First-principles data

| Formula | Space group | System | measured | Functional | Result |
|---|---|---|---|---|---|
| rutile GeO2 | P42/mnm | +1% biaxial strain in the (110) plane | unstrained GeO2 (P42/mnm): volume = 9.26 Å³/atom (diffraction) | DFT (LDA) | cell volume per atom 10 Å3/atom |
| Li3GaP2O8 | C2/m | - | - | DFT-PBEsol | average electron effective mass 0.59 m0 |
| HfMnAu4 | P4/mmm | under 16 GPa | - | DFT-PBEsol | electronic density of states near the Fermi level (within about 0.2 eV) 0.424 states/eV per atom; spin polarization near the Fermi level 14.19 %; largest local magnetic moment (spin contribution) 3.810 Bohr magnetons |
| Nb2Ti2GeSi | P4mm | - | - | MACE-MPA-0 (machine-learned potential) | formation enthalpy -0.6 eV/atom |